Calculated properties

When ScGaAlN3 (space group P3m1) (on the lattice of ScInAlN3) is calculated with GW (G0W0@PBE), the calculated band gap E_g is 2.30 eV. When rhombohedral ordered ZnSe0.5Te0.5 (space group R3m, No. 160) (-1% equibiaxial strain in (0001)) is calculated with Stillinger-Weber (force field), the softest optical mode frequency at q = 0 (negative if unstable) is 76.15 1/cm. When Ni2GeSi (space group P21/m) (+1.6% biaxial strain in the (100) plane, other dimensions held) is calculated with PBEsol, the mean distance to the closest neighbouring atom is 2.306 angstrom, the shortest center-to-vertex distance in the Ge coordination polyhedron is 2.349 angstrom and the distance from germanium to the furthest atom in its first coordination sphere is 2.818 angstrom. We ran AM05 on trigonal Ga6Sb5As (space group P3m1, No. 156) (remark: doubtful: it includes the strain energy of another functional's geometry) and found that its formation enthalpy is -0.16 eV/atom. When tetradymite-type Sb2SeTe2 ((0001)-plane biaxial strain: +1.5%, cell clamped out of plane) is calculated with LDA, the softest optical mode frequency at q = 0 (negative if unstable) is 51.45 1/cm. We ran MACE-MPA-0 (machine-learned potential) on rhombohedral GaIn4P2As3 (space group R3m, No. 160) ((11-20)-plane biaxial strain: +1%, cell clamped out of plane) and found that its E_strain is 2.247 meV atom⁻¹ and its mean biaxial stress (tension positive) is 1.288 GPa. We ran PBEsol on Sn2NbZrO6 (space group P4/mmm) and found that its formation enthalpy is -2.20 eV/atom. We ran PET-OMAD-S+D3(BJ) (machine-learned potential) on CuInW2O8 (space group P2) and found that its average volume per atom is 11.3 Å3/atom. In the lab, CuInW2O8 (C2/c) shows a volume of 11.68 Å³/atom (diffraction). When trigonal Mg6S5Te (space group P3m1, No. 156) is calculated with PET-OMat-S (machine-learned potential), the formation enthalpy is -1.30 eV/atom. We ran PBEsol on monoclinic Cd3PbS2Se2 (space group Cm, No. 8) (-1% equibiaxial strain in (100)) and found that its average volume per atom is 28.2 Å3/atom. We ran rev-vdW-DF2 on monoclinic MoTiTe4 (space group C2/m, No. 12) (+1% strain applied along the [010] axis) and found that its calculated band gap E_g is 0.00 eV. When trigonal LiAlS2 (lithium aluminum disulfide) (space group P3m1, No. 156) is calculated with HSE03, the calculated minimum direct band gap is 2.360 eV.